crystal & space group & system & functional & remark & result & experiment \\
\hline
Ti2Ge2Te7 & C2/m & - & r²SCAN-L & doubtful: it includes the strain energy of another functional's geometry & formation energy -0.25 eV per atom & - \\
FePtPd3Ir3 & Pmm2 & magnetic configuration: parallel & DFT-LDA & - & net magnetic moment 0.35 μB per atom & - \\
TlRbK2Cl4 & P2/m & - & DD-RSH-CAM & - & calculated smallest direct gap 6.861 eV; median energy of the optical transitions 11.94 eV & - \\
Sc4SiGeO10 & I-4m2 & shear strain of +3% between the [110] and [001] directions & PET-OMat-S+D3(BJ) (machine-learned potential) & - & energy relative to the unstrained cell 2.825 meV/atom; shear stress 2.359 GPa & - \\
Pt3AuAs8 & R-3 & - & PET-MAD-S 1.6 (machine-learned potential) & - & elastic constant C44 78.83 GPa; Poisson's ratio (Hill average) 0.253; longitudinal speed of sound in a polycrystal 4.550 km/s; transverse speed of sound in a polycrystal 2.617 km/s; elastic Debye temperature 325.9 K & - \\
Nb2MoWSe8 & Pm & +2% biaxial strain in the (001) plane, other dimensions held & r²SCAN+D3(BJ) & doubtful: the cell's symmetry or starting geometry may have kept it from a lower structure & mean distance to the nearest neighbour 2.575 Å & - \\
silicon ditelluride (SiTe2) & I-42d & at a pressure of 6 GPa & DFT (PBEsol) & - & volume 26.3 Å³ per atom & - \\
ErPS4 & I41/amd & - & MACE-MPA-0 (machine-learned potential) & - & bulk modulus 44 GPa & - \\
PtRhCo8 & P4/m & (001) biaxial strain, ε∥ = +3%, ε⊥ = 0 & SevenNet-l3i5 (machine-learned potential) & - & energy relative to the unstrained cell 22.89 meV/atom; mean in-plane stress, positive in tension 9.847 GPa & - \\
C6H12Se2 & P-1 & - & r²SCAN+D3(BJ)-ATM & - & volume 10.5 Å³ per atom & - \\
HfTi2PdNi3P4 & Pm & (001) biaxial strain, ε∥ = +2%, ε⊥ = 0 & HSE06 hybrid DFT & - & calculated band gap 0.00 eV & - \\
β-tellurium dioxide & - & biaxially strained by -3% in the (001) plane & rev-vdW-DF2 & - & volume 14.8 Å³ per atom & unstrained TeO2 (Pbca): volume = 15.36 Å³/atom (diffraction) \\